## Sc2BiFeO6 (space group Cm)
PBE results
remark: doubtful
hole mass (harmonic mean over directions): 1.585 m_e

## Fe1 Mn1 Pd3 Pt3 (space group #10), keeping the MnFePd3Ni3 lattice
LDA results
density of states within about 0.2 eV of the Fermi level: 0.910 states/eV per atom
spin polarisation near the Fermi level: -6.96 %
largest spin moment on one atom: 3.365 μB

## tantalum digermanide (space group #180)
RPBE results
volume: 16.7 Å³/atom
experiment: volume = 15.79 Å³/atom (diffraction)

## Bi1 Fe2 La1 O6 (space group #146), collinear AFM, moments changing sign from one (0001) plane to the next
LDA results
net moment: 0.00 μB/atom

## Ag2 Ir3 Ru5 (space group #65)
r2SCAN results
remark: doubtful: it includes the strain energy of another functional's geometry
energy of formation: 0.40 eV/atom

## NbPI (space group P-6m2), at 0.5 GPa
rev-vdW-DF2 results
density of states within about 0.2 eV of the Fermi level: 0.914 states/eV per atom

## Cu1 S2 Sc1 (space group #156), uniaxial strain ε = -0.8% along [0001]
PBEsol results
energy relative to the unstrained cell: 0.517 meV/atom
uniaxial stress, positive in tension: -1.058 GPa

## Ti (space group Im-3m)
PBEsol results
remark: doubtful: the cell is unstable against strain in DFT
elastic constant C11: 99.87 GPa
elastic constant C12: 119.7 GPa
elastic constant C44: 38.82 GPa

## Hf1 N4 Nb2 Ti1 (space group #10), uniaxial strain ε = +0.5% along [001]
PBEsol results
density of states within about 0.2 eV of the Fermi level: 0.392 states/eV per atom
energy relative to the unstrained cell: 0.282 meV/atom
uniaxial stress, positive in tension: 1.829 GPa

## thallium iodide (space group #225)
PET-OMAD-S (machine-learned potential) results
remark: doubtful: it includes the strain energy of another functional's geometry
energy of formation: -0.70 eV/atom
experiment: TlI (Cmcm): formation enthalpy = -123.8 kJ/mol, or -0.6416 eV/atom (298 K)

## V2Bi2Al2O9 (space group Pbam)
r2SCAN results
net moment: 0.00 μB/atom

## magnesium metasilicate (space group #12), (001) biaxial strain, ε∥ = +2%, ε⊥ = 0
PBEsol results
energy relative to the unstrained cell: 7.453 meV/atom
mean in-plane stress, positive in tension: 6.542 GPa